Calculated properties

With r2SCAN+D3(BJ), we obtain for triclinic Cu2TeI2Br4 (P-1) a ΔH_f of -0.48 eV atom⁻¹.
Calculations on tetragonal CdZr2Au3 (P4/mmm) with PET-OMAD-S (machine-learned potential) yield a ΔH_f of -0.47 eV atom⁻¹.
With SevenNet-l3i5 (machine-learned potential), we obtain for Al6TeO12 (R-3) a ΔH_f of -2.48 eV atom⁻¹.
Calculations on rhombohedral Mg4ZnO5 (R3m) with HSE yield a ΔH_f of -2.44 eV atom⁻¹.
Calculations on Cd2SiO4 (C2/m) with HSE yield a ΔH_f of -1.61 eV atom⁻¹.
Calculations on hexagonal SnAg4In3 (P-6m2) with HSE yield a ΔH_f of 0.05 eV atom⁻¹.
With GGA-PBEsol, we obtain for trigonal Cd3Zn5O8 (P3m1) a ΔH_f of -1.26 eV atom⁻¹.
With HSE, we obtain for tetragonal HfIn2Tl (I-4m2) a ΔH_f of -0.02 eV atom⁻¹.
Calculations on Cd2HgSTe2 (I-4m2) with LDA yield a ΔH_f of -0.34 eV atom⁻¹.
With HSE, we obtain for orthorhombic Na2HgSiS2Se2 (Fmm2) a ΔH_f of -0.81 eV atom⁻¹.
With r²SCAN, we obtain for tetragonal Y2AsN (P4/mmm) a ΔH_f of -1.46 eV atom⁻¹.
Calculations on cubic Ca2CdSi (Fm-3m) with GGA-PBEsol yield a ΔH_f of -0.39 eV atom⁻¹.
Calculations on triclinic Fe2AsPTe2 (P-1) with LDA (remark: doubtful: it includes the strain energy of another functional's geometry) yield a ΔH_f of -0.47 eV atom⁻¹.
With HSE, we obtain for SrPd2GeP (I4mm) (remark: doubtful: it includes the strain energy of another functional's geometry) a ΔH_f of -0.88 eV atom⁻¹.
Calculations on rhombohedral platinum monogermanide (R-3m) with PET-OMAD-S (machine-learned potential) yield a ΔH_f of -0.40 eV atom⁻¹. As measured, PtGe (Pnma) has a formation enthalpy of -90.79 kJ/mol (direct synthesis calorimetry).
With PBEsol+D3, we obtain for hexagonal Ca2AuCuP2 (P-6m2) a ΔH_f of -0.91 eV atom⁻¹.